{"compound": "MoTa₅", "space_group": "P4/mmm", "method": "WC", "electronic DOS in a window of about ±0.2 eV centered on the Fermi energy [states/eV per atom]": 1.131}
{"compound": "K₂LiNbO₄", "space_group": "I4̄", "method": "DFT (PBEsol)", "C33 [GPa]": 32.71, "C44 [GPa]": 17.86, "Poisson's ratio (Hill)": 0.343, "polycrystalline longitudinal sound velocity [km s⁻¹]": 4.234, "shear sound speed (polycrystalline) [km s⁻¹]": 2.068, "θD from the mean sound velocity [K]": 273.6}
{"compound": "Al₄AsPSb₂", "space_group": "Amm2", "method": "DFT (PBEsol)", "volume [Å^3/atom]": 25.2}
{"compound": "CsRbIn2Br6", "space_group": "Cm", "method": "r2SCAN meta-GGA", "mean bond length at the Cs site for 8-fold coordination [Å]": 3.768, "mean bond length at the Rb site for 8-fold coordination [Å]": 3.665}
{"compound": "AlIn₅N₃P₃", "space_group": "P3m1", "system": "shear strain of +3.6% between the [0001] and [11̄00] directions", "method": "WC", "electronic DOS in a window of about ±0.4 eV centered on the Fermi energy [states/eV per atom]": 0.068, "energy relative to the unstrained structure [meV per atom]": 2.288, "shear stress [GPa]": 1.034}
{"compound": "OsP₄Si₄", "space_group": "P1", "system": "uniaxially strained by -1.5% along [010]", "method": "PET-OMat-S+D3(BJ) (machine-learned potential)", "energy relative to the unstrained structure [meV per atom]": 2.428, "σ (uniaxial, tension positive) [GPa]": -3.150}
{"compound": "CaK₂Mg₂Te₄", "space_group": "C2/m", "method": "DFT-LDA", "theoretical band-gap energy [eV]": 1.84}
{"compound": "2H-SnS2", "space_group": "P-3m1", "system": "+3% shear strain between [11-20] and [1-100]", "method": "rev-vdW-DF2", "energy relative to the unstrained structure [meV per atom]": 2.880, "shear stress [GPa]": 1.331}
{"compound": "Hf₂Pt₃", "space_group": "I4/mmm", "method": "DFT-LDA", "volume [Å^3/atom]": 16.9}
{"compound": "Hg₃S₃SeZn", "space_group": "Pm", "method": "mBJ", "electron effective mass [mₑ]": 0.13}
{"compound": "CdHgSeTe₃Zn₂", "space_group": "Cm", "method": "PET-OMAD-S (machine-learned potential)", "volume [Å^3/atom]": 29.6}
{"compound": "BaZnBO3F", "space_group": "P-6", "system": "+1% biaxial strain in the (11-20) plane", "method": "r2SCAN meta-GGA", "lattice constant a [Å]": 5.089, "c [Å]": 4.337, "volumetric mass density [g cm⁻³]": 4.836, "mean nearest-neighbour distance [Å]": 1.775, "smallest first-neighbour distance of boron [Å]": 1.377, "distance from boron to the furthest atom in its first coordination sphere [Å]": 1.378, "observed": "unstrained BaZnBO3F (P-6): a = 5.066, c = 4.28 Å (diffraction)"}
{"compound": "ordered Hf₀.₅Zr₀.₅S₂", "space_group": "C2/m", "system": "uniaxially strained by -3% along [010]", "method": "PET-MAD-S 1.6+D3(BJ) (machine-learned potential)", "volume [Å^3/atom]": 22.6}
{"compound": "BrCl₃I₈", "space_group": "P1", "system": "under biaxial strain of -2.25% in the (100) plane, other dimensions fixed", "method": "r²SCAN+D3(BJ)", "lowest zone-center optical phonon frequency (negative if imaginary) [cm⁻¹]": 15.57}
{"compound": "O₈P₂SrZr", "space_group": "C2/m", "system": "cell parameters taken from BaZrP₂O₈", "method": "r2SCAN meta-GGA", "lowest zone-center optical phonon frequency (negative if imaginary) [cm⁻¹]": -34.34, "mean electronic dielectric constant ε∞": 2.818, "long-wavelength index of refraction (isotropic average)": 1.679}
{"compound": "BaMnO₆W", "space_group": "P312", "system": "uniaxially strained by +2% along [112̄0]", "method": "r2SCAN meta-GGA", "magnetic moment [μB/atom]": 0.33}
{"compound": "CdPbSSe", "space_group": "R3m", "method": "DFT-LDA", "volume [Å^3/atom]": 29.7}
{"compound": "PrAuPb", "space_group": "P63mc", "method": "HSEsol", "magnetic moment [μB/atom]": 0.68}
{"compound": "1T-HfS₂", "system": "(0001)-plane biaxial strain: -0.75%", "method": "PBE0", "theoretical band-gap energy [eV]": 2.67, "observed": "unstrained HfS2 (P-3m1): band gap = 1.96 eV"}
{"compound": "gamma AlTi", "method": "PET-OMAD-S (machine-learned potential)", "C44 [GPa]": 109.6, "Poisson's ratio (Hill)": 0.255, "polycrystalline longitudinal sound velocity [km s⁻¹]": 6.952, "shear sound speed (polycrystalline) [km s⁻¹]": 3.987, "θD from the mean sound velocity [K]": 525.7, "observed": "AlTi (γ, P4/mmm): Poisson's ratio = 0.238"}
{"compound": "LaLuPt₂", "space_group": "Amm2", "method": "HSE06 hybrid DFT", "lowest zone-center optical phonon frequency (negative if imaginary) [cm⁻¹]": 65.86}
{"compound": "β-N₄Si₃", "system": "uniaxially strained by -2% along [0001]", "method": "GFN1-xTB (tight binding)", "theoretical band-gap energy [eV]": 4.65, "observed": "unstrained N4Si3 (amorphous): band gap = 5.0 eV (298 K)"}
{"compound": "Ga₃SbSe₄Te₂", "space_group": "Cm", "method": "r²SCAN+SOC", "remark": "doubtful: it includes the strain energy of another functional's geometry", "formation energy [eV atom⁻¹]": -0.44}
{"compound": "GaMoTi₂", "space_group": "P4/mmm", "system": "cell parameters taken from Ti₂MoAl", "method": "r2SCAN meta-GGA", "theoretical band-gap energy [eV]": 0.00}